First-principles data

orthorhombic Y2Zr3Al3 in Amm2, No. 38
functional: GGA-PBE
calculated band gap: 0.00 eV

tetragonal ordered In0.5Ga0.25Al0.25Sb in P-4m2, No. 115
functional: vdW-DF-cx
calculated band gap: 0.00 eV

TlBr in F-43m, on the lattice of TlCl
functional: GGA-PBE
calculated band gap: 2.69 eV
expt.: unstrained TlBr (CsCl type, Pm-3m): band gap 2.7 eV (approximate)

monoclinic ZrCl4 in P2/c, No. 13, -2.4% axial strain in the [100] direction
functional: LDA
calculated band gap: 3.37 eV

tetragonal MnCoS in P42/mmc, No. 131
functional: GGA-PBEsol
calculated band gap: 0.00 eV

PtPdSe2S2, free-standing 2D crystal, uniaxial strain of +1.5% parallel to the shortest primitive vector
functional: HSE06@PBE
calculated band gap: 2.06 eV

monoclinic ordered Sn0.25Ge0.75Se0.5S0.5 in Pm, No. 6, (001) in-plane biaxial strain of +3%
functional: HSE06@PBE
calculated band gap: 1.57 eV

stannite Cu2CdSnSe4, at a pressure of 4 GPa
functional: LDA
calculated band gap: 0.00 eV
expt.: Cu2CdSnSe4 (I-42m) at ambient pressure: band gap 0.96 eV